compound; symmetry; case; theory; remark; result; observed
ordered Cd2Ge0.25Si0.75O4; C222; -; HSE06; -; atomic volume 12.8 Å³/atom; -
Ru9Zn6GeSb8; Fm-3m; (211) surface; r2SCAN+rVV10; -; E_surf 1.89 J/m²; -
Y3BO6; Cmc21; -; r2SCAN; -; E_f -3.55 eV per atom; -
Cu3AlSiSe5; Cc; -; HSE06; -; computed energy gap 0.62 eV; -
Zn8AuSb16F63; Cm; -; HSE06; -; computed energy gap 3.03 eV; -
CeCo2Si2; I4/mmm; -; r2SCAN; -; E_f -0.70 eV per atom; -
delafossite CoPdO2; R-3m; -; r2SCAN; -; "mass density 8.01 g/cm³; decomposition energy (negative if stable) -79 meV atom⁻¹; atomisation energy per atom 4.70 eV per atom; DOS(E_F) 0.12 per eV per atom"; -
Ag2HfI2Cl4; P2/c; -; r2SCAN+rVV10; -; atomic volume 29.7 Å³/atom; -
β-FeB4O7; -; -; r2SCAN+U; -; "mass density 3.79 g/cm³; decomposition energy (negative if stable) 7 meV atom⁻¹"; -
Cu3Cd2In3Si4S16; P-4; -; DD-r2SCANH with spin-orbit coupling; -; difference between the lowest direct and fundamental band gaps (E_dir − E_g) in DD-r2SCANH 0.17 eV; -
PbIr2S4; Fd-3m; (111) surface; r2SCAN; may be polar; E_surf 0.67 J/m²; -
SrCa2SiO5; I4/mcm; -; PBEsol; -; computed energy gap 4.09 eV; -
Hf2Ta5Ge2C6; P-3m1; face: (1 0 5); a learned potential, on slabs that it relaxed and DFT didn't; -; "average surface energy of the equilibrium crystal shape from slabs relaxed with a machine-learned potential rather than DFT 1.69 J/m²; relative area of the predominant {hkl} family on the equilibrium crystal shape (ECS), from MLIP-optimized slabs without DFT reoptimization 56 %; equilibrium crystal shape (ECS) flatness (slabs relaxed by ML potential, not DFT) 1.99; elongation of the Wulff polyhedron based on surface slabs relaxed by a machine-learned force field instead of DFT 1; sphericity of the equilibrium crystal shape from slabs relaxed with a machine-learning potential rather than DFT 0.79; A({105})/A_total in the Wulff construction (slabs relaxed by MLIP only, not DFT) 56 %"; -
CoNi2Cu4; I4/mmm; -; r2SCAN; -; atomic volume 11.1 Å³/atom; -
BN; R3m; (10-11) surface plane; r2SCAN+rVV10; may be polar; E_surf 3.73 J/m²; -
ordered In0.25Ga0.75Sb0.75As0.25; R3m; -; r2SCAN+rVV10; -; "shear modulus 33 GPa; Young's modulus (Y) 83 GPa"; -
LiAlO2; Fd-3m; -; r2SCAN; -; r2SCAN electronic dielectric constant 2.94; -
Ba2PtH4; Pbcm; -; r2SCAN; -; atomic volume 18.4 Å³/atom; -
wolframite InTaO4; P2/c; -; HSE06; -; atomic volume 12.1 Å³/atom; volume = 11.98 Å³/atom (diffraction)
Hf2VSi2; P4/mbm; (110) surface plane; r2SCAN; -; E_surf 2.40 J/m²; -
Th2O2S; I4/mmm; (107) surface plane; r2SCAN; -; E_surf 0.40 J/m²; -
CdIn10SnTe12Se6; P1; -; r2SCAN+rVV10; -; computed energy gap 0.74 eV; -
GaAl3Sb2As2; C2; interstitial H; r2SCAN+rVV10, against HSE06's band edges; -; "energy separation between the deepest defect level and the nearest band edge 0.56 eV; donor depth below E_c 1.21 eV; acceptor transition level relative to the valence band maximum 0.56 eV; defect formation energy of interstitial hydrogen in the +1 charge state for E_F at the top of the valence band 1.24 eV"; -
SmRu2Si2; I4/mmm; (103) surface plane; LDA; -; E_surf 2.05 J/m²; -
Cu24Ge7Te; Imm2; -; r2SCAN; -; bulk modulus K 135 GPa; -
Ni2Pd5O12; P2/m; -; r2SCAN+U; -; magnetization M 0.00 Bohr magnetons per atom; -
thiogallate-type CdAl2S4; -; -; HSEsol; -; atomic volume 22.1 Å³/atom; volume = 22.82 Å³/atom (diffraction)
Y2Ru3Ir; R-3m; -; r2SCAN; -; atomic volume 17.7 Å³/atom; -
SrBe2N2; I4/mcm; -; r2SCAN; -; E_f -1.22 eV per atom; -
LaBiSbI3; P3; -; r2SCAN+rVV10; -; bulk modulus K 10 GPa; -
(H3O)3Cd3(HCl)3I6ClF2; Cm; -; r2SCAN+rVV10; -; bulk modulus K 16 GPa; -
Nb16InPbSi6C8; P-6m2; -; r2SCAN; -; E_f -0.56 eV per atom; -